First-principles data

crystal, space group, case, theory, "computed direct gap Eg,dir [eV]", measured
WMoS4, Amm2, -, r2SCAN+rVV10, 1.778, "Mo0.5W0.5S2 (alloy, 2H, P63/mmc): smallest direct gap 1.94 eV (80 K, reflectance spectroscopy)"
DyMn2O6, #162, -, TASK, 0.461, -
CsKZrF6, #149, "(10-10) biaxial strain, ε∥ = -4.5%, ε⊥ = 0", HSE06 hybrid DFT, 9.078, -
A-type lanthanum oxide, -, "(10-10) biaxial strain, ε = +1.6%", LAK, 4.447, "La2O3 (C-form, Ia-3): optical gap 5.6 eV (film, onset of strong absorption, UV absorption edge)"